Formula & Symmetry & System & Method & Remark & Result & expt. \\
\hline
ordered ZnS$_{0.25}$Se$_{0.375}$Te$_{0.375}$ & #6 & -3% equibiaxial strain in (001) & Stillinger-Weber (force field) & - & strain energy 25.68 meV atom⁻¹; half-trace of the in-plane stress tensor (compression negative) -5.870 GPa & - \\
Li$_{3}$Al & #139 & - & GGA-PBEsol & - & enthalpy of formation -0.07 eV per atom & - \\
antifluorite Na$_{2}$S & - & - & PBE0@PBE & - & calculated bandgap energy 4.09 eV & - \\
CdI2-type SiS$_{2}$ & - & - & optB88-vdW & - & calculated bandgap energy 1.39 eV & - \\
Ru$_{3}$IrO$_{8}$ & #12 & +1.5% equibiaxial strain in (001) & GGA-PBEsol & - & average volume per atom 10.4 Å3/atom & - \\
InAl3AsSb3 & Cm & - & r²SCAN & - & conduction-band effective mass 0.12 m0 & - \\
CaLiO$_{2}$ & #123 & - & GGA-PBEsol & - & average volume per atom 11.3 Å3/atom & - \\
ZrNi$_{5}$ & #216 & - & DFT-LDA & - & enthalpy of formation -0.36 eV per atom & formation enthalpy -210 kJ/mol \\
HfWCN & R3m & - & GGA-PBE & - & length of lattice vector a 3.168 Å; unit-cell edge length c 15.50 Å; density 14.36 g/cm^3; mean nearest-neighbor separation 2.208 Å & - \\
Zr$_{2}$TiPdSi$_{4}$ & #6 & +1.2% equibiaxial strain in (010) & r²SCAN & - & D(E) averaged from about 0.2 eV below to about 0.2 eV above E$_{F}$ 0.510 states/eV per atom; strain energy 2.626 meV atom⁻¹; half-trace of the in-plane stress tensor (compression negative) 2.013 GPa & - \\
ordered Ga$_{0.75}$Al$_{0.25}$N & #6 & - & HSE06@PBE & - & calculated bandgap energy 3.47 eV & Ga0.75Al0.25N (alloy): optical gap 4.2 eV (film, nanostructure, 10 K, approximate absorption edge, waveguide layer in GaN quantum dot heterostructure, photoluminescence excitation) \\
c-BN & - & - & HSEsol & - & calculated bandgap energy 5.68 eV & band gap 6.0 eV (cubic) \\
PdNi$_{3}$Si$_{4}$ & #146 & - & MACE-MPA-0 (machine-learned potential) & - & enthalpy of formation -0.41 eV per atom & - \\
AlP & #194 & - & LDA+SOC & - & calculated bandgap energy 0.57 eV & AlP (F-43m): band gap 2.52 eV \\
WN & #139 & - & SevenNet-l3i5 (machine-learned potential) & doubtful: it includes the strain energy of another functional's geometry & enthalpy of formation -0.03 eV per atom & WN (δ, WC-type, P-6m2): formation enthalpy -24.5 kJ/mol (298 K) \\
CuS & #131 & - & PBE+D4 & - & D(E) averaged from about 0.2 eV below to about 0.2 eV above E$_{F}$ 0.385 states/eV per atom; average electron speed at the Fermi level 6.275 10⁵ m/s & - \\
PtNiAl$_{4}$ & #97 & - & DFT-LDA & - & D(E) averaged from about 0.2 eV below to about 0.2 eV above E$_{F}$ 0.401 states/eV per atom & - \\
ordered Mg$_{0.5}$Cd$_{0.5}$Se$_{0.75}$Te$_{0.25}$ & #8 & (001) in-plane biaxial strain of +2.4%, no out-of-plane cell relaxation & GGA-PBE & - & calculated direct band gap 0.926 eV & - \\
ordered SnS$_{0.5}$Se$_{0.5}$ & - & isolated sheet & GGA-PBEsol & - & EA 3.41 eV & - \\
VNbMo$_{2}$O$_{10}$ & #99 & - & GGA-PBE & - & net magnetic moment μ 0.01 μ_B/atom & - \\
4H-SiC & P63mc & started as P63mc & EDIP (force field) & - & average volume per atom 10.4 Å3/atom & SiC (R3m): volume 10.36 Å³/atom (diffraction) \\
InGaO3 & R3c & +1.6% uniaxial strain along [11-20] & SevenNet-l3i5 (machine-learned potential) & - & strain energy 1.837 meV atom⁻¹; uniaxial stress (tension positive) 3.229 GPa & - \\
BaS$_{2}$ & #15 & - & RPBE & - & average volume per atom 31.8 Å3/atom & volume 29.04 Å³/atom (diffraction) \\
HfNiGe & #216 & +1% equibiaxial strain in (001) & HSE & - & calculated direct band gap 1.606 eV & - \\